We ran GFN1-xTB (tight binding) on alpha-silicon nitride (-3% equibiaxial strain in (0001), other strain components zero) and found that its calculated minimum direct band gap is 5.279 eV. Experiment gives unstrained Si3N4 (P31c) an optical gap of 5.6 eV (powder, diffuse reflectance edge).

We ran GGA-PBE on silicon carbide (space group P3m1) (-0.75% isotropic strain within the (0001) plane) and found that its static εr is 10.4. Measurements on unstrained SiC (phase not stated) find a static permittivity of 10.1 (298 K).

We ran r²SCAN on BaCaO6Ta2 (space group P4/mmm) (under 10 GPa pressure) and found that its a is 3.988 Å, its unit-cell parameter c is 7.962 Å, its D_calc is 8.332 g/cm³, its average distance from each atom to its closest neighbor is 2.143 Å and its avg. NN distance at the Ta site (6 neighbors) is 1.993 Å.

We ran r²SCAN on ClF2La2Sb (space group P4mm) (remark: doubtful: the cell is unstable against strain in DFT) and found that its bulk modulus B0 is 68 GPa.

We ran PW91 on GaIn3P4 (space group P-43m) (-3% isotropic strain within the (001) plane) and found that its harmonic average of the effective mass of holes over crystal directions is 0.168 mₑ.

We ran GGA-PBE on zinc silicon nitride (space group R3m) (+1.6% equibiaxial strain in (0001), other strain components zero) (remark: without LO-TO splitting) and found that its maximum zone-center phonon frequency (no LO-TO splitting) is 962 cm⁻¹.

We ran r²SCAN on Ta2O5 (space group Cmmm) (remark: doubtful) and found that its effective mass of electrons is 0.43 mₑ.

We ran PET-MAD-S 1.6 (machine-learned potential) on SnGeSb4Se8 (space group Cm) (+0.5% uniaxial strain along [100]) and found that its V/N is 29.1 Å³/atom.